We ran r²SCAN on monoclinic Al1 Ga1 In2 O6 (space group Cm, No. 8) and found that its volume is 11.6 Å³/atom. We ran SCAN+rVV10 on hexagonal Au5 Pu1 (space group P6/mmm, No. 191) and found that its volume is 19.9 Å³/atom. We ran PBEsol on rhombohedral Cu2 Ir7 Sr3 (space group R$\bar{3}$m, No. 166) (at a pressure of 2.5 GPa) and found that its volume is 17.2 Å³/atom. We ran PET-OMAD-S (machine-learned potential) on trigonal O6 Pb1 Sb2 (space group P$\bar{3}$1m, No. 162) (at a pressure of 2.5 GPa) and found that its volume is 14.3 Å³/atom. Experiment gives O6 Pb1 Sb2 (P-31m) at ambient pressure a volume of 14.49 Å³/atom (diffraction). When rhombohedral Al3 Ir1 O1 (space group R$\bar{3}$c, No. 167) is calculated with r²SCAN, the volume is 12.7 Å³/atom. We ran r²SCAN on Ti2Cu3 (space group I4/mmm) (-0.5% biaxial strain in the (001) plane) (remark: doubtful) and found that its volume is 13.6 Å³/atom. In the lab, unstrained Ti2Cu3 (I4/mmm) shows a volume of 13.77 Å³/atom (diffraction). We ran PBE+U on Cs2KV2F9 (space group P63/mmc) and found that its volume is 18.9 Å³/atom. When rhombohedral F18 Ge1 Sn2 Sr3 (space group R32, No. 155) is calculated with r²SCAN, the volume is 16.2 Å³/atom. We ran r²SCAN on orthorhombic Co4 Ge2 Si2 V3 (space group Immm, No. 71) and found that its volume is 12.3 Å³/atom. When rhombohedral B2 Np1 Si1 (space group R$\bar{3}$m, No. 166) is calculated with PBEsol, the volume is 14.6 Å³/atom. We ran PBEsol on orthorhombic B1 Mg2 Pt4 (space group Cmmm, No. 65) and found that its volume is 14.8 Å³/atom. When orthorhombic Ge1 Mo1 O4 (space group Pmmm, No. 47) is calculated with CHGNet 0.3.0 (machine-learned potential), the volume is 11.1 Å³/atom. We ran mBEEF on triclinic Cd2 Hg2 S1 Te3 (space group P1, No. 1) (-3% [001] uniaxial strain) and found that its volume is 32.4 Å³/atom. We ran PBEsol on IrAsTe (space group Pca21) (-2.25% uniaxial strain along [010]) and found that its volume is 19.3 Å³/atom. When cubic B1 Hf4 P3 (space group Pm$\bar{3}$m, No. 221) (at a pressure of 3 GPa) is calculated with PET-OMAD-S (machine-learned potential), the volume is 16.1 Å³/atom. We ran PBEsol on monoclinic Al1 Au2 Cu1 Te4 (space group C2, No. 5) and found that its volume is 28.2 Å³/atom.